PET-OMAD-S (machine-learned potential) predicts that NbWSi4 (C2/m) (-0.75% uniaxial strain along [010]) has a V/N of 14 Å3/atom.
MACE-MPA-0 (machine-learned potential) predicts that Ga3B3N4P2 (P3m1, No. 156) (remark: doubtful: it includes the strain energy of another functional's geometry) has an E_form of 0.1 eV per atom.
Measurements on In (I4/mmm) find a volume of 26.14 Å³/atom (diffraction). PBEsol gives indium metal (In) (I4/mmm, No. 139) a V/N of 26 Å3/atom.
r2SCAN gives NbSeTe (P-3m1) (remark: doubtful: it includes the strain energy of another functional's geometry) an E_form of -0.7 eV per atom.